| compound | space group | case | measured | theory | theoretical electronic band gap [eV] |
|---|---|---|---|---|---|
| MgZnCuInS4 | I-4 | +6.75% shear strain between [001] and [110] | - | revPBE0 | 2.86 |
| BaZrO3 | Imma | on the lattice of SrZrO3 | unstrained BaZrO3 (Pm-3m): band gap 4.93 eV (powder, diffuse reflectance) | HSE | 4.96 |